{"formula": "VAl", "sg": "P4/mmm", "xc": "r2SCAN", "largest local moment [μB]": 1.74, "μ_0M_s [T]": 0.00, "absolute DOS spin polarization at E_F [%]": 0.00, "E(lowest non-FM order) − E(FM) [meV per magnetic atom]": -45}
{"formula": "Y3MnNi8", "sg": "R3m, no. 160", "xc": "r2SCAN", "largest local moment [μB]": 4.11, "μ_0M_s [T]": 0.37, "absolute DOS spin polarization at E_F [%]": 47, "E(lowest non-FM order) − E(FM) [meV per magnetic atom]": 19}
{"formula": "Hf6Co16Ge7", "sg": "Fm-3m, no. 225", "xc": "r2SCAN", "largest local moment [μB]": 1.26, "μ_0M_s [T]": 0.00, "absolute DOS spin polarization at E_F [%]": 0.00, "E(lowest non-FM order) − E(FM) [meV per magnetic atom]": -37}
{"formula": "Ce5Nb2O12", "sg": "C2/m, no. 12", "xc": "r2SCAN", "remark": "the magnetic order is undecided", "largest local moment [μB]": 0.79, "μ_0M_s [T]": 0.17, "E(lowest non-FM order) − E(FM) [meV per magnetic atom]": 1}
{"formula": "Mn3Se2S4", "sg": "P3m1, no. 156", "xc": "r2SCAN", "remark": "the magnetic order is undecided", "largest local moment [μB]": 3.10, "μ_0M_s [T]": 0.57, "absolute DOS spin polarization at E_F [%]": 94, "E(lowest non-FM order) − E(FM) [meV per magnetic atom]": 1}
{"formula": "Rb5Sb2P2", "sg": "C2/m, no. 12", "xc": "r2SCAN", "largest local moment [μB]": 0.10, "μ_0M_s [T]": 0.00, "E(lowest non-FM order) − E(FM) [meV per magnetic atom]": -15}
{"formula": "Fe2Co3Ga", "sg": "P-3m1, no. 164", "xc": "r2SCAN", "largest local moment [μB]": 3.04, "μ_0M_s [T]": 1.71, "absolute DOS spin polarization at E_F [%]": 68, "E(lowest non-FM order) − E(FM) [meV per magnetic atom]": 107}
{"formula": "Fe-langasite Sr3Fe3SbSi2O14", "xc": "r2SCAN+U", "remark": "the magnetic order is undecided", "largest local moment [μB]": 3.83, "μ_0M_s [T]": 0.19, "E(lowest non-FM order) − E(FM) [meV per magnetic atom]": -16, "experiment": "ordered moment = 4.31 μB (for Fe, 1.8 K, neutron powder diffraction)"}
{"formula": "Y3GeO7", "sg": "C2221, no. 20", "xc": "r2SCAN", "remark": "the magnetic order is undecided", "largest local moment [μB]": 0.42, "μ_0M_s [T]": 0.08, "E(lowest non-FM order) − E(FM) [meV per magnetic atom]": 0.0}
{"formula": "Li3Sc2", "sg": "I4/mmm, no. 139", "xc": "r2SCAN", "largest local moment [μB]": 0.21, "μ_0M_s [T]": 0.00, "absolute DOS spin polarization at E_F [%]": 0.00, "E(lowest non-FM order) − E(FM) [meV per magnetic atom]": -4}
{"formula": "FeCo7", "sg": "Im-3m", "xc": "r2SCAN", "largest local moment [μB]": 3.00, "μ_0M_s [T]": 2.15, "absolute DOS spin polarization at E_F [%]": 69, "E(lowest non-FM order) − E(FM) [meV per magnetic atom]": 187}
{"formula": "Fe13Sn2", "sg": "P-1", "xc": "r2SCAN", "largest local moment [μB]": 2.87, "μ_0M_s [T]": 2.05, "absolute DOS spin polarization at E_F [%]": 38, "E(lowest non-FM order) − E(FM) [meV per magnetic atom]": 75}
{"formula": "Ra2CrNbO6", "sg": "P63/mmc", "xc": "r2SCAN+U", "largest local moment [μB]": 2.35, "μ_0M_s [T]": 0.00, "E(lowest non-FM order) − E(FM) [meV per magnetic atom]": -51}
{"formula": "SmFeAl4", "sg": "P21/m, no. 11", "xc": "r2SCAN", "remark": "4f moments left out", "largest local moment [μB]": 1.92, "μ_0M_s [T]": 0.00, "absolute DOS spin polarization at E_F [%]": 0.00, "E(lowest non-FM order) − E(FM) [meV per magnetic atom]": -73}
{"formula": "CaNiCrO(PO4)2", "sg": "Pnma, no. 62", "xc": "r2SCAN+U", "largest local moment [μB]": 1.72, "μ_0M_s [T]": 0.00, "E(lowest non-FM order) − E(FM) [meV per magnetic atom]": -65}
{"formula": "Hf6In2N", "sg": "Fm-3m", "xc": "r2SCAN", "remark": "the magnetic order is undecided", "largest local moment [μB]": 0.04, "μ_0M_s [T]": 0.05, "absolute DOS spin polarization at E_F [%]": 33, "E(lowest non-FM order) − E(FM) [meV per magnetic atom]": 1}
{"formula": "LaFe9Si4", "sg": "I4/mcm", "xc": "r2SCAN", "largest local moment [μB]": 2.57, "μ_0M_s [T]": 1.33, "absolute DOS spin polarization at E_F [%]": 5, "E(lowest non-FM order) − E(FM) [meV per magnetic atom]": 6}
{"formula": "MnCo7", "sg": "Fm-3m, no. 225", "xc": "r2SCAN", "largest local moment [μB]": 3.31, "μ_0M_s [T]": 2.07, "absolute DOS spin polarization at E_F [%]": 56, "E(lowest non-FM order) − E(FM) [meV per magnetic atom]": 125}
{"formula": "Ti6TlBi", "sg": "Amm2, no. 38", "xc": "r2SCAN", "largest local moment [μB]": 1.12, "μ_0M_s [T]": 0.00, "absolute DOS spin polarization at E_F [%]": 0.00, "E(lowest non-FM order) − E(FM) [meV per magnetic atom]": -53}
{"formula": "Hf2VFeAl2", "sg": "Amm2, no. 38", "xc": "r2SCAN", "largest local moment [μB]": 2.50, "μ_0M_s [T]": 0.19, "absolute DOS spin polarization at E_F [%]": 5, "E(lowest non-FM order) − E(FM) [meV per magnetic atom]": -10}
{"formula": "Mn13Fe11O32", "sg": "P-1, no. 2", "xc": "r2SCAN+U", "largest local moment [μB]": 3.97, "μ_0M_s [T]": 0.09, "E(lowest non-FM order) − E(FM) [meV per magnetic atom]": -129}
{"formula": "Sr2FePdO6", "sg": "R-3, no. 148", "xc": "r2SCAN+U", "largest local moment [μB]": 3.76, "μ_0M_s [T]": 0.00, "absolute DOS spin polarization at E_F [%]": 0.00, "E(lowest non-FM order) − E(FM) [meV per magnetic atom]": -45}
{"formula": "Ba3Mo2O7", "sg": "I4/mmm, no. 139", "xc": "PBE0", "largest local moment [μB]": 0.96, "μ_0M_s [T]": 0.00}
{"formula": "Cu3Mo2O9", "sg": "Pnma, no. 62", "xc": "r2SCAN+U", "largest local moment [μB]": 0.73, "μ_0M_s [T]": 0.00, "E(lowest non-FM order) − E(FM) [meV per magnetic atom]": -10, "experiment": "ordered moment = 0.74 μB (for Cu, the largest of the copper sites' moments, at 1.6 K, by neutron diffraction, on a powder)"}